Within DFT-LDA, Cu2Ni7 (space group P-62m) is found to have a net moment of 0.37 μB/atom.
CS2 (carbon bisulfide) (space group P4_2/mnm) (under 4 GPa pressure) was studied in HSE06+D3, where its change in volume equals -32.69 %.
Within rVV10, C11H24Cl6Al2Te2 (space group P-1) is found to have a lowest optical phonon at the zone centre (negative if imaginary) of 22.98 cm⁻¹.
Within TASK, CoNi2Ge (space group F-43m) is found to have a density of states within about 0.2 eV of the Fermi level of 0.991 states/eV per atom and a mean Fermi velocity of 2.209 10⁵ m/s.
NaLiH2S2 (space group Pm) was studied in r²SCAN, where its density equals 1.577 g/cm³, its mean distance to the nearest neighbour equals 1.769 Å, its lattice constant a equals 3.967 Å, its lattice constant b equals 4.382 Å, its lattice constant c equals 5.826 Å and its β of the conventional cell equals 92.39 °.
In the lab, NbO2 (I41/a) shows a volume of 11.69 Å³/atom (diffraction). Within HSE, body-centered tetragonal niobium(IV) oxide (space group I4_1/a) is found to have a volume of 11.6 Å³/atom.
ZnAl2SnN4 (space group Cm) was studied in GW (G₀W₀@HSE06), where its calculated band gap equals 3.10 eV.
Ag2Se (disilver selenide) (space group P-3m1) was studied in r²SCAN, where its density of states within about 0.2 eV of the Fermi level equals 0.165 states/eV per atom, its elastic constant C11 equals 106.7 GPa, its elastic constant C12 equals 61.76 GPa, its elastic constant C13 equals 51.77 GPa, its elastic constant C33 equals 66.73 GPa and its elastic constant C44 equals 8.82 GPa.
Within GGA-PBEsol, NiCoFe2B4 (space group Amm2) (+0.5% isotropic strain within the (010) plane) is found to have a volume of 7.7 Å³/atom.
Within PET-OMat-S (machine-learned potential), AlKSTe (space group I2_12_12_1) is found to have a shear modulus (Hill average) of 10.60 GPa, a Young's modulus (Hill average) of 27.74 GPa, a Poisson's ratio (Hill average) of 0.308, a longitudinal speed of sound in a polycrystal of 3.605 km/s, a transverse speed of sound in a polycrystal of 1.899 km/s and an elastic Debye temperature of 199.4 K.
Within GGA-PBEsol, Al2Co3Mn (space group P-3m1) is found to have a volume of 11.2 Å³/atom.
NbTiAs (space group P4/nmm) was studied in GGA-PBEsol, where its elastic constant C33 equals 287.2 GPa, its elastic constant C44 equals 66.51 GPa, its Poisson's ratio (Hill average) equals 0.292, its longitudinal speed of sound in a polycrystal equals 5.994 km/s, its transverse speed of sound in a polycrystal equals 3.249 km/s and its elastic Debye temperature equals 428.1 K.
NdRbS2 (space group R-3m) was studied in PBEsol+SOC, where its net moment equals 0.74 μB/atom.
Within r²SCAN, Sn3MgPbSe2Te3 (space group Amm2) (-0.5% isotropic strain within the (001) plane) is found to have a volume of 29.7 Å³/atom.
Ga2B2N3P (space group R3m) was studied in PET-OMAD-S (machine-learned potential), where its energy of formation equals -0.48 eV/atom.
Within DD-r²SCANH, XeF4 (xenon(IV) fluoride) (space group I4/m) (under 2 GPa pressure) is found to have a calculated band gap of 7.32 eV.